Simulation summary

When trigonal As₃In₄N (P3m1, No. 156) (in the In₄NP₃ lattice) is calculated with TM, the density of states N(E) averaged over approximately EF ± 0.2 eV is 0.081 states/eV per atom.

When orthorhombic CuF₈Ni₂Sr (Cmmm, No. 65) is calculated with r2SCAN (remark: doubtful: two programs disagree under PBEsol), the magnetization M is 0.42 Bohr magnetons per atom.

We ran LDA on C34H22S4 (C2/m) and found that its calculated band gap Eg is 0.89 eV.

When tetragonal MnC₄N₆ (manganese dicyanamide) (P4₂/mnm, No. 136) is calculated with PET-OMat-S+D3(BJ) (machine-learned potential) (remark: not the ground state), the c11 is 11.07 GPa, the c12 is 35.71 GPa, the c13 is 45.89 GPa, the c33 is 174.4 GPa and the c44 is 5.37 GPa.

We ran EAM (force field) on CoNi2 (P-3m1) and found that its bulk modulus B is 180 GPa.

When monoclinic C₁₀H₁₀Cl₄N₂Pt (C2/m, No. 12) (at 1 gigapascals) is calculated with TASK, the calculated smallest direct gap is 1.151 eV.

We ran r²SCAN+rVV10 on orthorhombic SnTe₁₀Zr (Amm2, No. 38) (at 8 gigapascals) and found that its mean atomic volume is 28.1 Å^3/atom.

When tetragonal ordered Ca₂Ir₂GaSi₀.₅Ge₀.₅ (I4mm, No. 107) is calculated with HSE06, the mean atomic volume is 20.6 Å^3/atom.

When SbAlCl6 (C2/m) (+1% biaxial strain in the (010) plane) is calculated with HSE06+D3, the calculated band gap Eg is 4.56 eV.

When orthorhombic BaH₅RhSr (Imm2, No. 44) (-1.2% strain applied along the [100] axis) is calculated with vdW-DF-cx, the electron band mass is 0.65 m0.

Experimentally, IrZr2 (I4/mcm) has a band gap of 0 eV (a metal, no gap). We ran PBEsol on tetragonal IrZr₂ (I4/mcm, No. 140) and found that its calculated band gap Eg is 0.00 eV.

We ran HSE06 on monoclinic GaLaSe₂ (Cm, No. 8) (remark: doubtful: it includes the strain energy of another functional's geometry) and found that its formation enthalpy is -1.57 eV/atom.

We ran PET-OMat-S (machine-learned potential) on cubic Be₃CdS₄ (P4̄3m, No. 215) and found that its bulk modulus B is 80 GPa.

When rhombohedral Co₃Nb₂Zn₂ (R3̄m, No. 166) (spins antiparallel between neighbouring (101̄0) planes) is calculated with PBEsol, the D_calc is 8.573 g/cc and the average nearest-neighbor distance ⟨dNN⟩ is 2.435 Å.

We ran WC on SrCaMg2Zn2Ge4 (C222) (remark: doubtful) and found that its density of states N(E) averaged over approximately EF ± 0.2 eV is 0.311 states/eV per atom.

When monoclinic C₅H₈Cl₈V₂O₅ (P2₁/c, No. 14) is calculated with PET-OMat-S+D3(BJ) (machine-learned potential), the G_VRH is 7.33 GPa, the Hill-averaged Young's modulus is 17.45 GPa and the ν (Hill average) is 0.191.